Calculated properties

With PBEsol, we obtain for Ti-site Ta (site 2 of 2) in C4 Cr1 Ti3 (space group R-3m, rhombohedral) (substituted fraction x = 1/12) a lattice constant a of 3.005 Å, a lattice constant c of 29.17 Å, a mean distance from the doped site to its 6 nearest neighbours of 2.158 Å and a change in volume per atom of 0.926 %. Calculations on Ni4AuGa3 (space group P4/mmm) with r2SCAN yield a lattice constant a of 3.938 Å and a lattice constant c of 6.417 Å. Calculations on N-site S (site 4 of 6) in N6 Ti1 V1 W4 (space group Pm, monoclinic) (substituted fraction x = 1/12) with r2SCAN yield a lattice constant a of 5.761 Å, a lattice constant b of 2.840 Å, a lattice constant c of 7.610 Å, a mean distance from the doped site to its 6 nearest neighbours of 2.288 Å and a change in volume per atom of 3.890 %. With r2SCAN, we obtain for Nb18 S17 Se1 (space group R3m, rhombohedral) a lattice constant a of 9.924 Å and a lattice constant c of 19.95 Å. With HSE06, we obtain for Zn-site Cd in wurtzite-kesterite Ag2ZnSiS4 (substituted fraction x = 1/4) a lattice constant a of 6.481 Å, a lattice constant b of 6.661 Å, a lattice constant c of 10.24 Å, a mean distance from the doped site to its 4 nearest neighbours of 2.523 Å and a change in volume per atom of 1.662 %. In the lab, B1 Ca2 F1 N2 (Pnma) shows a = 9.182 Å (single crystal, single-crystal diffraction, on the paper's own axes) and a density of 2.745 g/cm³ (orthorhombic, from X-ray cell). With r2SCAN, we obtain for B1 Ca2 F1 N2 (space group Pnma, orthorhombic) a lattice constant a of 9.153 Å, a lattice constant b of 3.649 Å, a lattice constant c of 9.945 Å, a density of 2.759 g/cm³, a mean distance to the nearest neighbour of 1.839 Å and a shortest distance between two atoms of 1.323 Å. With r2SCAN, we obtain for Mn-site Cu in Mn1 O4 V2 (space group I41/amd, tetragonal) (substituted fraction x = 1/4) (remark: not the ground state) a lattice constant a of 5.944 Å, a lattice constant c of 8.528 Å, a mean distance from the doped site to its 4 nearest neighbours of 1.990 Å and a change in volume per atom of -1.485 %. With r2SCAN, we obtain for Ge-site As (site 1 of 2) in ordered La4Ge2.5Sn0.5 (space group I-4, tetragonal) (substituted fraction x = 1/10) a lattice constant a of 9.467 Å, a lattice constant c of 9.444 Å, a mean distance from the doped site to its 8 nearest neighbours of 3.272 Å and a change in volume per atom of -0.459 %. Calculations on Ge3Se2Te (space group P21/m) with PBEsol yield a lattice constant a of 6.770 Å, a lattice constant b of 3.963 Å and a lattice constant c of 10.87 Å. With HSE06, we obtain for Re substituting for Mg in orthorhombic MgSiN2 (space group Pna21) (25% Re) a lattice constant a of 5.213 Å, a lattice constant b of 6.641 Å, a lattice constant c of 4.921 Å, a mean distance from the doped site to its 4 nearest neighbours of 2.196 Å and a change in volume per atom of 0.735 %. Calculations on I-site Br (site 2 of 4) in Cd1 I3 (space group C2, monoclinic) (substituted fraction x = 1/36) with r2SCAN yield a lattice constant a of 13.14 Å, a lattice constant b of 6.921 Å, a lattice constant c of 9.369 Å, a mean distance from the doped site to its 2 nearest neighbours of 2.767 Å and a change in volume per atom of -0.885 %. With r2SCAN, we obtain for Ag1 Ga2 Li1 S4 (space group I-42m, tetragonal) a lattice constant a of 5.270 Å and a lattice constant c of 11.84 Å. Calculations on O-site S (site 2 of 4) in Cu4 In3 O8 Sc1 (space group P2/m, monoclinic) (substituted fraction x = 1/16) with r2SCAN yield a lattice constant a of 5.728 Å, a lattice constant b of 3.321 Å, a lattice constant c of 11.52 Å, a mean distance from the doped site to its nearest neighbour of 2.117 Å and a change in volume per atom of 1.634 %. With r2SCAN, we obtain for Br-site S (4-fold site) in Br3 Sn1 Tl1 (space group Cmcm, orthorhombic) (substituted fraction x = 1/18) a lattice constant a of 4.492 Å, a lattice constant b of 13.83 Å, a lattice constant c of 10.84 Å, a mean distance from the doped site to its 4 nearest neighbours of 2.848 Å and a change in volume per atom of -1.254 %. Calculations on In-site Ge in Al2 In1 N1 P2 (space group Imm2, orthorhombic) (substituted fraction x = 1/5) with r2SCAN yield a lattice constant a of 3.795 Å, a lattice constant b of 11.02 Å, a lattice constant c of 5.183 Å, a mean distance from the doped site to its 4 nearest neighbours of 2.206 Å and a change in volume per atom of -1.283 %. Calculations on Cd substituting for In (site 3 of 3) in In3AlSb4 (space group R3m) (16.7% Cd) with r2SCAN yield a lattice constant a of 4.531 Å, a lattice constant c of 45.26 Å, a mean distance from the doped site to its 4 nearest neighbours of 2.825 Å and a change in volume per atom of -0.535 %.